Computed values

At the HISS level, a (100)-oriented film of Ru-Ni compound Ru4Ni3 (around 8 Å thick, {221} surface in the parent cubic setting, substitutional Rh on the outermost Ru sites) shows an electron work function of 4.66 eV. According to PBEsol, the (001) surface of ScZr4N4 in I4/m (6.8 Å film) has an electron work function of 2.55 eV. According to PBEsol, a cadmium-on-yttrium substitution (CdY) in YB6 (yttrium hexaboride) in Pm-3m, No. 221 (substitution level 1/8) has a substitution energy of 4.77 eV. According to r²SCAN-L, a germanium-on-aluminum substitution (GeAl) in NbWAlC (niobium tungsten aluminum carbide) in P-3m1, No. 164 (substitution level 1/8) (remark: doubtful: it includes the strain energy of another functional's geometry) has a substitution energy of 0.71 eV. At the r2SCAN level, a neutral magnesium antisite on the copper site (MgCu) in haydeeite (MgH6Cu3O6Cl2) (36-atom simulation cell) shows a calculated largest spacing between adjacent energy levels near the Fermi level of 1.641 eV and a calculated electronic gap between occupied and empty levels of 1.197 eV. According to r2SCAN, ordered Sc2Ni3Sn1.5Ge0.5 in Pm, No. 6 has an average volume per atom of 16.3 Å³/atom. According to HSE06@PBE, a CsO3Cl(11-20) slab in R3m, No. 160 (6.3 Å thick film) has an electron affinity (EA) of 0.82 eV. According to optPBE-vdW, a neutral chromium antisite on the tungsten site (CrW) in W-Cr compound WCr2 in Fd-3m, No. 227 (Cr-rich case, periodic cell with 24 atoms) has an E_f of 0.78 eV. At the PBEsol level, the (11-20) facet of CsIF6 (cesium hexafluoroiodate(V)) in R-3, No. 148 (8.1 Å thick film) shows a surface formation energy of 0.03 J/m2. At the PBEsol level, a Ge5Si4C(11-20) slab in R3m, No. 160 (3.8 Å thick film) shows an ionization potential of 4.66 eV. According to r2SCAN, the (101) facet of Ir-Ga-Al compound Ir3Ga2Al in P4/mmm, No. 123 (8.6 Å thick film) has a DOS near EF (about ±0.2 eV) of 0.294 states/eV per atom. According to PBEsol, Cs3KNa4Se2Te2 in I4mm has an average volume per atom of 34.8 Å³/atom. At the r2SCAN level, an O′3-type Na3SbCo2O6(010) slab (4.5 Å thick film) shows a net magnetic moment μ of 0.50 μB/atom. At the r2SCAN level, the (11-20) surface of RbLiRuF6 in P312 (7.9 Å film) shows a nearest-neighbor distance averaged over all atoms of 1.945 Å, a slab thickness between the outermost nuclei of 7.388 Å and a closest atom–atom distance of 1.681 Å. According to PBEsol, a nickel-on-gallium substitution (NiGa) in α-gallium(III) oxide in R-3c, No. 167 (substitution level 1/28) has a net spin magnetic moment per cell of 1 μ_B and a maximum local spin moment of 0.763 μ_B. According to r2SCAN, a neutral Zn-on-Sc antisite in Sc3Co2Zn3 in P-62m (24-atom cell) has a DOS near EF (about ±0.4 eV) of 0.739 states/eV per atom. At the r²SCAN-L level, B substituting for Te in rock-salt GaTe in Fm-3m (6.25% B) shows a DOS near EF (about ±0.4 eV) of 0.353 states/eV per atom. According to PBEsol, Pd substituting for Se (site 1 of 2) in epsilon-InSe in P-6m2 (1 in 16) (remark: doubtful: it includes the strain energy of another functional's geometry) has a substitution energy of 1.54 eV. According to HSE06, K2ZrF6 (potassium fluorozirconate) in C2/c, No. 15 has a lattice parameter along the a axis of 6.594 Å, a unit cell dimension b of 11.55 Å and a c-axis length of 7.000 Å. As measured, K2ZrF6 (C2/c) has a = 6.566, b = 11.444, c = 6.942 Å (295 K, synchrotron powder X-ray diffraction, on the paper's own axes). At the rMGGAC level, a B-tantala(110) slab (9.1 Å thick film) shows an electron affinity (EA) of 3.29 eV. Experiment gives Ta2O5 (phase not stated) an electron affinity of 3.3 eV. According to HSE06, the (010) facet of W-Ni-Al compound WNiAl in Cmmm, No. 65 (14.7 Å thick film) (remark: doubtful: it includes the strain energy of another functional's geometry) has a surface formation energy of 3.54 J/m2. According to r²SCAN+rVV10, BiSn2Sb3Te8 in R3m, No. 160 has an enthalpy of formation of -0.20 eV per atom. According to r2SCAN, a neutral aluminum vacancy (VAl) (site 7 of 7) in ordered In0.125Al0.875P0.625As0.375 in Cm, No. 8 (32-atom simulation cell) has a net spin magnetic moment per cell of 1.002 μ_B. At the AM05 level, a neutral silver vacancy (VAg) in Pd-Ag-Zn compound Pd2AgZn in P4/mmm, No. 123 (32-atom host supercell, chemical potentials taken from the elemental phases) (remark: doubtful: it includes the strain energy of another functional's geometry) shows an E_f of 1.88 eV.